We ran DFT-r2SCAN on MoRh₂Pt (#25) (uniaxially strained by +0.75% along [010]) and found that its average volume per atom is 14.6 Å³/atom.
We ran BLYP+D3 on BaSnO₃ (#148) (at 5 GPa) and found that its average volume per atom is 16.4 Å³/atom. In the lab, BaSnO3 (Pm-3m) at ambient pressure shows a volume of 13.87 Å³/atom (diffraction).
We ran MACE-MPA-0 (machine-learned potential) on RhNi3Cu4 (I4/mmm) and found that its average volume per atom is 12.0 Å³/atom.
When HfN (#194) (uniaxially strained by -0.75% along [0001]) is calculated with DFT-HSE06, the average volume per atom is 11.5 Å³/atom. Experiment gives unstrained HfN (Fm-3m) a volume of 11.53 Å³/atom (diffraction).
When FeCoPd₄Ni₁₀ (#12) (uniaxially strained by -0.5% along [010]) is calculated with PET-OMat-S (machine-learned potential), the average volume per atom is 12.2 Å³/atom.
When Cs₂CaZn₂S₄ (#12) (uniaxially strained by +2% along [010]) is calculated with SevenNet-l3i5 (machine-learned potential), the average volume per atom is 28.0 Å³/atom.
We ran DFT-HSE06 on Hg3PdGa2Al3 (P-62m) and found that its average volume per atom is 19.2 Å³/atom.
We ran MACE-MPA-0 (machine-learned potential) on cubic antiperovskite Ca3GeO (Pm-3m) (at 1 GPa) and found that its average volume per atom is 21.5 Å³/atom. As measured, Ca3GeO (Pm-3m) at ambient pressure has a volume of 21.14 Å³/atom (diffraction).
When AuCu I (-4.5% (100) biaxial strain) is calculated with optB88-vdW, the average volume per atom is 15.0 Å³/atom. In experiments on unstrained AuCu (P4/mmm), the volume is 14.39 Å³/atom (diffraction).
When ZnCd3SeTe3 (Amm2) is calculated with DFT-r2SCAN, the average volume per atom is 31.9 Å³/atom.
We ran r²SCAN+SOC on La4Ga3 (R-3) and found that its average volume per atom is 28.0 Å³/atom.
We ran PET-OMAD-S (machine-learned potential) on δ-AuSn (P63/mmc) (-0.75% uniaxial strain along [0001]) and found that its average volume per atom is 22.5 Å³/atom. In the lab, unstrained AuSn (P63/mmc) shows a volume of 22.35 Å³/atom (diffraction).